Computed values

## GeSi5C6 (space group P3m1), neutral C vacancy (site 1 of 6), 48-atom cell
B3LYP results
remark: doubtful
theoretical maximum gap around the Fermi energy: 1.193 eV
theoretical E_LUMO − E_HOMO: 0.686 eV

## GaAl2PAs2 (space group P3m1)
HSE06@PBE results
theoretical maximum gap around the Fermi energy: 2.005 eV
theoretical E_LUMO − E_HOMO: 2.005 eV

## tetragonal ordered Ge₂.₅Si₀.₅N₄ (space group I-4, no. 82), neutral vacancy on the N sublattice (VN) (next to 3 Ge), 28-atom cell
r²SCAN+D3(BJ)-ATM results
theoretical maximum gap around the Fermi energy: 0.680 eV
theoretical E_LUMO − E_HOMO: 0.461 eV

## HfO2 (space group P42/nmc), neutral Hf vacancy, 24-atom cell
LDA results
theoretical maximum gap around the Fermi energy: 3.531 eV
theoretical E_LUMO − E_HOMO: 0.023 eV
experiment: HfO2 (phase not stated): band gap 6.0 eV (gate oxide)

## In2AlAs3 (space group I-4m2), neutral As-on-Al antisite, 30-atom cell
revTPSS results
theoretical maximum gap around the Fermi energy: 0.544 eV
theoretical E_LUMO − E_HOMO: 0.544 eV

## cubic strontium titanate, neutral H in an interstitial position (Hᵢ), 40-atom cell
PBE results
theoretical maximum gap around the Fermi energy: 0.842 eV
theoretical E_LUMO − E_HOMO: 0.581 eV
experiment: undoped SrTiO3 (Pm-3m): band gap 3.2 eV (298 K)

## t-zirconia, neutral vacancy on the Zr sublattice (VZr), 24-atom cell
PBE0 results
remark: doubtful
theoretical maximum gap around the Fermi energy: 2.868 eV
experiment: undoped ZrO2 (tetragonal, P42/nmc): band gap 5.8 eV

## rhombohedral KLaO₂ (space group R-3m, no. 166), Y dopant on a La site (YLa), 1 in 7
r2SCAN results
theoretical maximum gap around the Fermi energy: 4.261 eV
theoretical E_LUMO − E_HOMO: 4.261 eV

## orthorhombic ordered Si₀.₅Ge₀.₅ (space group Pmc2₁, no. 26)
HSE06@PBE results
theoretical maximum gap around the Fermi energy: 1.122 eV
theoretical E_LUMO − E_HOMO: 1.122 eV
experiment: Si0.5Ge0.5 (alloy, amorphous): optical gap 1.43 eV (film, hydrogenated a-Si,Ge:H, about 50 at.% Ge, magnetron sputtered, Tauc plot)

## monoclinic MgCd₃ZnTe₅ (space group Cm, no. 8)
PBEsol results
theoretical maximum gap around the Fermi energy: 1.009 eV
theoretical E_LUMO − E_HOMO: 1.009 eV

## hexagonal ordered W₀.₅Mo₀.₅O₂ (space group P-6m2, no. 187), neutral native O interstitial (Oᵢ), 24-atom cell
r²SCANh results
theoretical maximum gap around the Fermi energy: 1.107 eV
theoretical E_LUMO − E_HOMO: 1.107 eV

## trigonal GeSi₅ (space group P3m1, no. 156)
GFN1-xTB (tight binding) results
theoretical maximum gap around the Fermi energy: 0.388 eV
theoretical E_LUMO − E_HOMO: 0.388 eV

## monoclinic As₄P₃Cl₃ (space group Pc, no. 7), Sb dopant on a P site (SbP) (site 1 of 3), 1 in 12
HSE06 results
theoretical maximum gap around the Fermi energy: 1.140 eV
theoretical E_LUMO − E_HOMO: 1.140 eV

## orthorhombic ordered Ga₀.₂₅Al₀.₇₅N (space group C222, no. 21), neutral vacancy on the N sublattice (VN) (next to 2 Al and 2 Ga), under -2.4% of biaxial strain in the (110) plane ({100} on the underlying cubic axes), 32-atom cell
LDA results
theoretical maximum gap around the Fermi energy: 1.823 eV
theoretical E_LUMO − E_HOMO: 0.000 eV
experiment: Ga0.25Al0.75N (alloy, wurtzite, P63mc): band gap 5.25 eV (film, 300 K, deep-UV photoluminescence)

## Ca3P2O8 (space group R-3m)
PBE+D4 results
theoretical maximum gap around the Fermi energy: 5.463 eV
theoretical E_LUMO − E_HOMO: 5.463 eV

## hexagonal ordered Ge₁.₅Si₁.₅N₄ (space group P-6, no. 174), C dopant on a N site (CN) (next to 3 Si), 6.25% C
PBE results
theoretical maximum gap around the Fermi energy: 1.319 eV

## orthorhombic SrBiO₂Cl (space group Cmcm, no. 63), Se dopant on a Cl site (SeCl), 25% Se
r²SCAN+D3(BJ)-ATM results
theoretical maximum gap around the Fermi energy: 2.957 eV
theoretical E_LUMO − E_HOMO: 0.612 eV
experiment: undoped SrBiO2Cl (Cmcm): band gap 3.5 eV (powder)

## zinc blende cadmium telluride (space group F-43m, no. 216), Mg dopant on a Cd site (MgCd), 1 in 16
r2SCAN results
theoretical maximum gap around the Fermi energy: 1.266 eV
theoretical E_LUMO − E_HOMO: 1.266 eV
experiment: undoped CdTe (β, F-43m): band gap 1.44 eV (300 K)

## SnSi4C5 (space group P3m1)
PBE+D3 results
theoretical maximum gap around the Fermi energy: 0.563 eV
theoretical E_LUMO − E_HOMO: 0.563 eV

## ScAlO3 (space group R3c), Cd substituting for Al, 1 in 8
LDA results
theoretical maximum gap around the Fermi energy: 4.247 eV
theoretical E_LUMO − E_HOMO: 0.000 eV

## rhombohedral SnSb₂S₂Te₂ (space group R3m, no. 160), Se dopant on a Te site (SeTe) (3-fold site), 1 in 8
HSE06@PBE results
theoretical maximum gap around the Fermi energy: 0.226 eV
theoretical E_LUMO − E_HOMO: 0.226 eV

## trigonal ordered Ga₀.₅Al₀.₅As (space group P3m1, no. 156)
HSE06 results
theoretical maximum gap around the Fermi energy: 1.704 eV
theoretical E_LUMO − E_HOMO: 1.704 eV

## zinc blende gallium phosphide (space group F-43m, no. 216)
PBEsol+SOC results
theoretical maximum gap around the Fermi energy: 1.515 eV
theoretical E_LUMO − E_HOMO: 1.515 eV
experiment: band gap 2.27 eV

## ScPb2TaO6 (space group Amm2)
PBE results
theoretical maximum gap around the Fermi energy: 2.667 eV
theoretical E_LUMO − E_HOMO: 2.667 eV

## W2S2SeTe (space group P3m1)
PBE0@PBE results
theoretical maximum gap around the Fermi energy: 1.655 eV
theoretical E_LUMO − E_HOMO: 1.655 eV

## CuAu-ordered Al₀.₅In₀.₅As (space group P-4m2, no. 115), Cd dopant on an In site (CdIn), under +2.4% of biaxial strain in the (001) plane (on the ordered crystal's own axes), 12.5% Cd
MS2 results
theoretical maximum gap around the Fermi energy: 1.080 eV
theoretical E_LUMO − E_HOMO: 0.000 eV

## rhombohedral ordered AlP₀.₅As₀.₅ (space group R3m, no. 160), neutral vacancy on the Al sublattice (VAl) (next to 1 As and 3 P), 52-atom cell
PBE results
theoretical maximum gap around the Fermi energy: 1.351 eV
theoretical E_LUMO − E_HOMO: 0.000 eV

## trigonal ordered Cd₀.₂₅Zn₀.₇₅O (space group P3m1, no. 156), neutral vacancy on the Zn sublattice (VZn) (site 3 of 3), 32-atom cell
HSE06+D3(BJ) results
theoretical maximum gap around the Fermi energy: 1.136 eV
theoretical E_LUMO − E_HOMO: 0.221 eV
M_tot per cell: 2 μ_B
maximum site-projected spin moment: 0.415 μ_B
experiment: Cd0.25Zn0.75O (alloy, P63mc): band gap 2.46 eV (film, near-band-edge luminescence)

## tetragonal HfZrGe₂O₈ (space group I-4, no. 82)
WC results
theoretical maximum gap around the Fermi energy: 3.755 eV
theoretical E_LUMO − E_HOMO: 3.755 eV

## rhombohedral GeBiSbSe₄ (space group R3m, no. 160), neutral vacancy on the Se sublattice (VSe) (next to 3 Sb), 28-atom cell
HSE06@PBE results
theoretical maximum gap around the Fermi energy: 0.568 eV
theoretical E_LUMO − E_HOMO: 0.568 eV

## hexagonal La2O3 (space group P-3m1)
HSE06 results
theoretical maximum gap around the Fermi energy: 5.270 eV
theoretical E_LUMO − E_HOMO: 5.270 eV
experiment: band gap 5.5 eV

## tetragonal ordered CsI₀.₅Br₀.₅ (space group I4/mmm, no. 139), neutral I on the Br site (IBr), under -0.8% of biaxial strain in the (001) plane, 32-atom cell
LAK results
theoretical maximum gap around the Fermi energy: 4.680 eV
theoretical E_LUMO − E_HOMO: 4.680 eV